Computed values

## orthorhombic Ga2MoSbO8 (Cmmm)
r2SCAN meta-GGA results
remark: not the ground state
net spin moment: 0.08 Bohr magnetons per atom

## tetragonal Li3Pt12Co (P4/mmm)
r2SCAN meta-GGA results
net spin moment: 0.18 Bohr magnetons per atom

## cubic FeNaK2Br6 (Fm-3m)
r2SCAN meta-GGA results
remark: not the ground state
net spin moment: 0.50 Bohr magnetons per atom

## TiFe2Al (P4/mmm)
r2SCAN meta-GGA results
net spin moment: 0.24 Bohr magnetons per atom
expt.: TiFe2Al (phase not stated): saturation moment per atom 0.0275 μB (4.2 K)

## VFe6Ir (P4/mmm)
r2SCAN+SOC results
remark: doubtful
net spin moment: 1.80 Bohr magnetons per atom

## rhombohedral YGdP2 (R-3m)
r2SCAN meta-GGA results
net spin moment: 1.75 Bohr magnetons per atom

## Ca2CoCuN2 (Pmmm)
BLYP results
net spin moment: 0.00 Bohr magnetons per atom

## orthorhombic Ni5Si (Pmmn), ferromagnetic
HSE06 hybrid DFT results
remark: doubtful
net spin moment: 0.48 Bohr magnetons per atom

## monoclinic CrBiCl6 (C2), at the lattice parameters of BiCrBr6
DD-RSH-CAM results
net spin moment: 0.38 Bohr magnetons per atom

## orthorhombic Co2Ni3 (Cmmm)
r2SCAN meta-GGA results
net spin moment: 1.19 Bohr magnetons per atom

## AlB2-type CrB2
PBEsol+SOC results
net spin moment: 0.19 Bohr magnetons per atom

## monoclinic CoFe2Cu3 (Pm), P = 2 GPa
r2SCAN meta-GGA results
net spin moment: 1.21 Bohr magnetons per atom

## cubic SnCo2Mn (Fm-3m), under biaxial strain of +1% in the (111) plane
HSE06 hybrid DFT results
net spin moment: 1.56 Bohr magnetons per atom
expt.: unstrained SnCo2Mn (Fm-3m): saturation moment per atom 1.27 μB (saturation magnetisation)

## NaLiVF6 (P312)
HSE06 hybrid DFT results
net spin moment: 0.11 Bohr magnetons per atom

## cubic GaCu2Mn (Fm-3m), starting from the Fm-3m structure
HSE06 hybrid DFT results
net spin moment: 1.02 Bohr magnetons per atom

## trigonal CrCoRbF6 (P312)
DFT (PBEsol) results
net spin moment: 0.67 Bohr magnetons per atom

## UNi2Ge2 (I4/mmm), +2% biaxial strain in the (100) plane
HSE06 hybrid DFT results
net spin moment: 0.00 Bohr magnetons per atom

## orthorhombic MoCl4 (Cmmm)
DFT-LDA results
net spin moment: 0.00 Bohr magnetons per atom

## V5TaSiC3 (P3m1)
r2SCAN+SOC results
net spin moment: 0.13 Bohr magnetons per atom

## cubic FeRb3H6 (Fm-3m)
HSE06 hybrid DFT results
net spin moment: 0.10 Bohr magnetons per atom

## triclinic C10H8Cl2CuI2N2 (P-1), uniaxial strain ε = +1% along [100]
optB88-vdW results
net spin moment: 0.04 Bohr magnetons per atom

## monoclinic Pt5Pd3Cr2 (Pm), (001)-layered antiferromagnetic order
r2SCAN+rVV10 results
net spin moment: 0.00 Bohr magnetons per atom

## L12 Fe3Ge, under biaxial strain of +2% in the (001) plane
TPSS results
net spin moment: 1.69 Bohr magnetons per atom
expt.: unstrained Fe3Ge (cubic L1_2 (ε1), Pm-3m): saturation moment per atom 1.65 μB (0 K)

## TaMn4Au (F-43m)
WC results
net spin moment: 0.27 Bohr magnetons per atom